* Mo4AuC2As [P-6m2]: HSE06 volume 13.4 Å³ per atom
* ZrCu₂Si₂ [I4/mmm]: PBEsol formation energy -0.55 eV per atom
* Cu₂ZnCl₄ [P4̄2m]: LDA formation energy -0.87 eV per atom
* NaAgCdSnS₄ [I4̄]: PBEsol+D3 computed smallest direct gap 0.896 eV
* HfPdCu [P4/nmm]: HSE06 formation energy -0.59 eV per atom
* Y₂AgSi [Fm3̄m]: MS-PBEl density of states within about 0.2 eV of the Fermi level 0.732 states/eV per atom, mean Fermi velocity 3.173 10⁵ m/s
* HfMoNi₆ [P6̄m2]: HSE06 elastic constant C33 389.6 GPa, elastic constant C44 71.28 GPa, Poisson's ratio (Hill average) 0.308, longitudinal speed of sound in a polycrystal 5.697 km/s, transverse speed of sound in a polycrystal 3.000 km/s, elastic Debye temperature 436.2 K
* moganite (SiO2) [C2/c], +3% biaxial strain in the (100) plane: HSE06 (remark: doubtful) computed smallest direct gap 7.780 eV, energy relative to the unstrained cell 4.118 meV/atom, mean in-plane stress, positive in tension 1.888 GPa; vs measured: unstrained SiO2 (P42/mnm): optical gap 8.75 eV (single crystal, 290 K, optical absorption threshold)
* ScNbFe₄ [F4̄3m]: HSE06 volume 14.9 Å³ per atom
* Mg₂Zr₂Cd [I4/mmm]: r2SCAN density of states within about 0.2 eV of the Fermi level 0.842 states/eV per atom
* HfTaC₂ [Pmmn]: PBEsol volume 11.5 Å³ per atom
* MgZn₅CdSe₇ [Cm]: LDA formation energy -0.65 eV per atom
* Zr₂NiSn [P2₁/m]: r2SCAN+rVV10 volume 19.8 Å³ per atom
* ordered Cd₀.₂₅Zn₀.₇₅Se₀.₂₅Te₀.₇₅ [R3m], under 2 GPa pressure: HSE06 computed smallest direct gap 1.898 eV
* BeCd₂O₃ [Imm2]: r2SCAN volume 12.3 Å³ per atom
* BaAg₂SnS₄ [I222], ε_[010] = -1.2%, uniaxial: r2SCAN (remark: without LO-TO splitting) highest zone-center phonon 350 cm⁻¹